1. ScSbSe<sub>2</sub>Te (space group R3m, No. 160), nanosheet, 2-layer: DFT-LDA cleavage energy 0.64 J/m²
2. NaCoF4 (space group Cmmm), (010) surface, 3.6 Å film: PBEsol+U surface energy 0.26 J/m²
3. YMnSi (space group P4/nmm, No. 129): GGA-PBEsol volume 17.7 Å³ per atom
4. ordered MoSSe<sub>0.5</sub>Te<sub>0.5</sub> (space group P3m1, No. 156), bismuth substituting for tellurium, 1/4 substitution: SCAN theoretical gap between filled and empty levels 0.000 eV
5. Ba<sub>2</sub>TiMnO<sub>6</sub> (space group P4/mmm, No. 123): MACE-MPA-0 (machine-learned potential) (remark: not the ground state) elastic constant C44 111.5 GPa, highest zone-centre vibration of the computed cell 571.9 cm⁻¹
6. Al<sub>3</sub>Zn (space group P6<sub>3</sub>/mmc, No. 194): DFT-LDA (remark: doubtful: it includes the strain energy of another functional's geometry) energy of mixing from Al and Zn in the P63/mmc structure 46.42 meV/atom
7. LuF<sub>3</sub> (space group P-3m1, No. 164), (10-10) surface, t<sub>film</sub> = 6.6 Å: PET-OMat-S (machine-learned potential) surface energy 0.31 J/m²
8. Ni6Ge2P (space group P-62m), (10-10) surface, 15.9 Å film: GGA-PBEsol surface energy 1.86 J/m²
9. NbRuCoAl (space group P4mm, No. 99), (110) surface, t<sub>film</sub> = 8.7 Å: GGA-PBEsol work function 4.55 eV
10. ordered Ga<sub>0.2</sub>Al<sub>0.8</sub>Sb (space group Imm2, No. 44): HSE06@PBE theoretical band gap 1.49 eV [expt.: Ga0.2Al0.8Sb (alloy, F-43m): band gap 1.49 eV (300 K, cast ingot, p-type 8.6e17 to 2.8e18 cm-3, optical)]
11. Co<sub>2</sub>PBr (space group P-6m2, No. 187), (11-20) surface, t<sub>film</sub> = 9.6 Å: DFT-LDA density of states within about 0.2 eV of the Fermi level 0.822 states/eV per atom
12. Pd (space group Fm-3m), (001) surface, 13.8 Å film: GGA-PBE work function 5.10 eV [expt.: Pd (fcc, Fm-3m): work function 5.12 eV]
13. TeS<sub>3</sub> (space group Im-3m, No. 229): rSCAN theoretical band gap 0.00 eV
14. Sb<sub>2</sub>Te<sub>3</sub> (space group R-3m, No. 166), nanosheet, 3-layer: PBE+D3(BJ) ionization potential 4.57 eV
15. ordered Mg<sub>0.5</sub>Cd<sub>0.5</sub>Te (space group R3m, No. 160), (11-20) surface, t<sub>film</sub> = 9.3 Å: HSE06@PBE theoretical band gap 2.52 eV
16. Ir2SbAsS2 (space group P21): GGA-PBEsol hole mass (harmonic mean over directions) 0.471 m_e
17. D023-ZrGa<sub>3</sub>: GGA-PBE volume 17.5 Å³ per atom
18. PtSeTe (space group P3m1), neutral Se-on-Pt antisite, 27-atom cell, from the pure elements: r2SCAN+rVV10 (remark: doubtful: it includes the strain energy of another functional's geometry) formation energy 1.72 eV
19. AuTlI4 (space group P21/c), sheet, 2 layers: GLLB-SC theoretical band gap 0.70 eV
20. CuCrOS (space group Pm, No. 6): GGA-PBEsol largest spin moment on one atom 2.709 μB
21. ordered Cd<sub>0.75</sub>Zn<sub>0.25</sub>S (space group P3m1, No. 156), neutral cadmium-on-zinc antisite, supercell of 32 atoms: GGA-PBEsol mean outward shift of the defect site's first shell of neighbours 0.139 Å, largest shift of a host atom 0.156 Å
22. ScSb<sub>3</sub>Se<sub>2</sub>Te<sub>4</sub> (space group Pm, No. 6), nanosheet, 1-layer: rev-vdW-DF2 (remark: doubtful) ionization potential 5.59 eV
23. ScHf2C3 (space group P-3m1), neutral Sc-on-Hf antisite, 24-atom cell: GGA-PBEsol mean outward shift of the defect site's first shell of neighbours 0.019 Å, largest shift of a host atom 0.023 Å
24. Ge2SSe (space group P21/m), sheet, 1 layer: optB86b-vdW theoretical smallest direct gap 1.448 eV [expt.: bulk Ge2SSe (alloy, Pnma): smallest direct gap 1.38 eV (polarised absorption and photoreflectance)]
25. ordered CuGa<sub>0.5</sub>Al<sub>0.5</sub>O<sub>2</sub> (space group P-3m1, No. 164), neutral oxygen vacancy (next to 3 Al and 1 Cu), supercell of 32 atoms: GGA-PBEsol mean outward shift of the defect site's first shell of neighbours -0.100 Å, largest shift of a host atom 0.384 Å
26. Mg5Au (space group R32), (10-10) surface, 4.6 Å film: r²SCAN work function 3.58 eV
27. Al<sub>4</sub>P<sub>2</sub>S<sub>3</sub> (space group P-6m2, No. 187), (11-20) surface, t<sub>film</sub> = 15.1 Å: GGA-PBE work function 4.93 eV
28. MoS<sub>2</sub>, nanosheet: GGA-PBEsol theoretical widest gap near the Fermi level 1.609 eV, theoretical gap between filled and empty levels 1.609 eV
29. CaZrSi<sub>2</sub> (space group Amm2, No. 38), (010) surface, t<sub>film</sub> = 10.2 Å: GGA-PBE mean distance to the nearest neighbour 2.640 Å, distance between the film's outermost nuclei 8.845 Å, shortest distance between two atoms 2.394 Å
30. TiMo3S8 (space group P-6m2), Nb substituting for Mo (site 2 of 2), 16.7% Nb: GGA-PBEsol density of states within about 0.4 eV of the Fermi level 0.235 states/eV per atom
31. HfTiO4 (space group I41/a): AM05 (remark: doubtful: it includes the strain energy of another functional's geometry) energy of mixing from HfO2 and TiO2 in the P42/nmc structure -62.05 meV/atom
32. ordered Si<sub>0.5</sub>Ge<sub>0.5</sub>O<sub>2</sub> (space group Cmmm, No. 65), in-plane biaxial strain of -2.25%, (001)-oriented, i.e. {001} in the tetragonal setting: AM05 theoretical widest gap near the Fermi level 2.949 eV, theoretical gap between filled and empty levels 2.949 eV